DFT results

Experiment gives Eu2ZnSb2 (P63/mmc) a bulk modulus of 42 GPa (polycrystal, ultrasonic pulse echo). Eu2ZnSb2 [Pmmn, #59] was studied in r2SCAN, where its bulk modulus equals 40 GPa. Y2RuIrGa2 [Pmc21, #26] was studied in PBE, where its density equals 8.79 g/cm³, its energy above competing phases equals 4 meV/atom, its cohesive energy equals 5.31 eV/atom and its states at Fermi level equals 0.74 per eV per atom. Within r2SCAN, BaMgMnGe2 [I-4m2, #119] is found to have an energy of formation of -0.5 eV per atom. Mg3TeO6 [R3, #146] was studied in r2SCAN, where its shear modulus equals 88 GPa and its Young's modulus equals 220 GPa. Within r2SCAN, LiSr3SbO6 [R-3c] is found to have an energy of formation of -2.6 eV per atom. MgZr2Be2 [P4/mbm, #127] was studied in PBE, where its net moment equals 0.0 μB per atom. When K3W2Cl9 (P63/m) is measured, the formation enthalpy is -2355 kJ/mol, or -1.743 eV/atom (298 K, combustion and solution calorimetry). Within r2SCAN, K3W2Cl9 [P63/m, #176] is found to have an energy of formation of -1.6 eV per atom. Mn5Ni3As4 [Pm, #6] was studied in r2SCAN, where its shear modulus equals 40 GPa and its Young's modulus equals 105 GPa. Within r2SCAN, thorite (ThSiO4) is found to have a bulk modulus of 177 GPa. Within PBE, Mn3Pt2 [I4/mmm] is found to have a net moment of 0.0 μB per atom. NaCu2Mo2Cl9 [P-6] was studied in r2SCAN, where its density equals 3.33 g/cm³ and its cohesive energy equals 3.39 eV/atom. Within HSE06, CsRbO [Pnma, #62] is found to have a calculated band gap of 3.6 eV. AgNO3 [P21/m, #11] was studied in r2SCAN, where its Debye mean of the sound speeds equals 1.09 km/s, its highest sound speed in any direction equals 3.86 km/s, its lowest sound speed in any direction equals 0.31 km/s, its acoustic impedance of a polycrystal equals 12.4 MRayl and its least lattice thermal conductivity at 300 K by Cahill's model equals 0.50 W/(m K). Within r2SCAN+rVV10, CsNaSe3 [Cmc21, #36] (non-spin-polarized) is found to have a calculated band gap of 1.2 eV. When LiBO2 (P21/c) is measured, the optical gap is 7.56 eV (vacuum-UV transmission cutoff). When LiBO2 (phase not stated) is measured, the density is 2.18 g/cm³ (298 K, monoclinic). Within HSE06, LiBO2 [R-3m] is found to have a calculated least direct gap of 6.32 eV, a density of 1.97 g/cm³ and an energy above competing phases of 276 meV/atom. KBaNbO4 [C2/m] was studied in HSE06, where its calculated band gap equals 5.7 eV. Within PBE, ZrPtGa [P-62c, #190] is found to have a net moment of 0.0 μB per atom. Within PBE, ScMgRuRh [F-43m, #216] is found to have an energy of formation of -0.5 eV per atom. Sc2O(OH)2Br2·H2O [P-1, #2] was studied in r2SCAN+rVV10, where its volume equals 14 Å³ per atom. NaNi3O6 [C2/m, #12] was studied in r2SCAN+U, where its volume equals 11 Å³ per atom. CuPdO2 [I4122, #98] was studied in a test of r2SCAN's magnetic order (no splitting calculated), where its mean altermagnetic splitting in HSE06 equals 0.000 eV. SrRh3Si2 [Imma] was studied in r2SCAN, where its density equals 7.61 g/cm³, its cohesive energy equals 5.53 eV/atom and its states at Fermi level equals 0.338 per eV per atom. Within r2SCAN, Pb3(AsO4)2 [C2, #5] is found to have an electronic permittivity by r2SCAN of 4.31. PrOs4B4 [P42/n] was studied in PBE, where its shear modulus equals 108 GPa and its Young's modulus equals 285 GPa. Within r2SCAN, BeCr2S4 [Imma, #74] (remark: the magnetic order is undecided) is found to have a largest atomic moment of 2.72 μB, a magnetisation of 0.00 T and a lead of parallel spins over the best other order of -8 meV per magnetic atom. BePdF6 [P-1, #2] was studied in HSE06, where its calculated least direct gap equals 3.51 eV. K2AgInF6 [Fm-3m, #225] was studied in r2SCAN, where its energy of formation equals -2.6 eV per atom. Within HSEsol, Cs2RbI3 [P-3m1] is found to have a volume of 45 Å³ per atom. Within r2SCAN, W2Be10C7 [R3m] is found to have an energy of formation of -0.2 eV per atom. LaHfCo6B4 [Pmmm] was studied in r2SCAN, where its density equals 9.19 g/cm³, its energy above competing phases equals 86 meV/atom, its cohesive energy equals 5.65 eV/atom and its states at Fermi level equals 0.25 per eV per atom. Rb2LiInF6 [Fm-3m, #225] was studied in DD-r2SCANH with spin-orbit coupling, where its calculated band gap equals 11.3 eV. Within PBE, LaUSi2Te6 [P2/c] is found to have a density of 5.09 g/cm³, an energy above competing phases of 107 meV/atom, a cohesive energy of 3.96 eV/atom and a states at Fermi level of 0.31 per eV per atom.